Computed values

crystal  space group  functional  result  experiment
YSe3  C2, monoclinic  r²SCAN+rVV10  first-order pressure coefficient of the electronic gap -91.3 meV/GPa; theoretical ∂E_g/∂(ln V) 3.08 eV; K 33.7 GPa  -
TiFe4Si3  P4/mmm, tetragonal  r²SCAN  first-order pressure coefficient of the electronic gap 1.4 meV/GPa; theoretical ∂E_g/∂(ln V) -0.37 eV; theoretical slope of the minimum direct gap vs. ln(V/V_0) -0.42 eV; K 264 GPa  -
BaSrY4O8  Pmc2_1, orthorhombic  r²SCAN  first-order pressure coefficient of the electronic gap 3.2 meV/GPa; theoretical ∂E_g/∂(ln V) -0.39 eV; theoretical slope of the minimum direct gap vs. ln(V/V_0) -0.39 eV; K 122 GPa  -
CsVP2O7  P21/c  r²SCAN+U  first-order pressure coefficient of the electronic gap 8.0 meV/GPa; theoretical ∂E_g/∂(ln V) -0.50 eV; theoretical slope of the minimum direct gap vs. ln(V/V_0) -0.37 eV; logarithmic volume derivative of the magnetic moment 0.04; K 62.9 GPa  -
alpha-plumbous oxide  P4/nmm, tetragonal  r²SCAN+rVV10  first-order pressure coefficient of the electronic gap -177 meV/GPa; theoretical ∂E_g/∂(ln V) 4.00 eV; K 22.6 GPa  bulk modulus = 23.1 GPa (powder, high-pressure X-ray diffraction)
NiGeS  Pca2_1, orthorhombic  r²SCAN  first-order pressure coefficient of the electronic gap -3.6 meV/GPa; theoretical ∂E_g/∂(ln V) 0.45 eV; theoretical slope of the minimum direct gap vs. ln(V/V_0) 0.41 eV; K 125 GPa  -
K2EuGeSe5  P2_1/c, monoclinic  r²SCAN+rVV10  first-order pressure coefficient of the electronic gap 42.2 meV/GPa; theoretical ∂E_g/∂(ln V) -1.19 eV; theoretical slope of the minimum direct gap vs. ln(V/V_0) -1.21 eV; logarithmic volume derivative of the magnetic moment 0.00; K 28.3 GPa  -
Y3PS6  Cmc2_1, orthorhombic  r²SCAN  first-order pressure coefficient of the electronic gap -11.3 meV/GPa; theoretical ∂E_g/∂(ln V) 0.60 eV; theoretical slope of the minimum direct gap vs. ln(V/V_0) 2.36 eV; K 53.2 GPa  -